Computed values

- tetragonal Lu₂O₂Te (space group I4/mmm, no. 139): r2SCAN theoretical density 9.36 g cm⁻³, energy relative to the most stable decomposition products -60 meV atom⁻¹, E_coh per atom 6.48 eV atom⁻¹
- hexagonal YPt₃B (space group P6̄m2, no. 187): r2SCAN theoretical band-gap energy 0.0 eV
- tetragonal GaAlPoTe₄ (space group I4̄, no. 82): HSE06 theoretical band-gap energy 2.0 eV
- monoclinic NaMnO₂ (space group C2/c, no. 15), element: Mn: r²SCAN+U+V average Hubbard interaction ⟨U⟩ by the linear-response (LR) method at the r2SCAN level 6.19 eV, r2SCAN linear-response inter-site V averaged over the ligands 1.06 eV
- NaBa3AgTe3 (space group Pm-3m): r2SCAN net spin moment 0.0 Bohr magnetons per atom
- orthorhombic PbCd₂O₄ (space group Pbam, no. 55): r2SCAN atomic volume 13 Å^3/atom
- trigonal Mg₄Hg₂CdF₁₂ (space group P3̄1m, no. 162): r2SCAN formation energy -3.1 eV atom⁻¹
- rhombohedral CoFe₄GaO₈ (space group R3m, no. 160): r²SCAN+U formation energy -1.7 eV atom⁻¹
- orthorhombic Rb₂AuAs (space group Cmcm, no. 63): r2SCAN atomic volume 33 Å^3/atom
- tetragonal PbS (space group I4₁/amd, no. 141): r²SCAN+rVV10 formation energy -0.7 eV atom⁻¹ [observed: PbS (Fm-3m): formation enthalpy -100 kJ/mol (298 K)]
- Eu2PI (space group R-3m): PBE atomic volume 32 Å^3/atom [observed: volume 32.98 Å³/atom (diffraction)]
- orthorhombic Na₆Li₃As (space group Pmmn, no. 59): PBE theoretical density 1.37 g cm⁻³, energy relative to the most stable decomposition products 72 meV atom⁻¹, E_coh per atom 1.65 eV atom⁻¹, DOS(EF) 0.35 per eV per atom
- cubic Tl₃TaS₄ (space group P4̄3n, no. 218), spin-restricted: r2SCAN formation energy -0.7 eV atom⁻¹
- monoclinic Lu₂MnTcO₆ (space group P2₁/c, no. 14): r²SCAN+U atomic volume 12 Å^3/atom
- monoclinic LuTaO₄ (space group P2₁/m, no. 11): r²SCANh theoretical band-gap energy 4.1 eV
- tetragonal LaRuB (space group P4/nmm, no. 129), spin-restricted: PBE theoretical band-gap energy 0.0 eV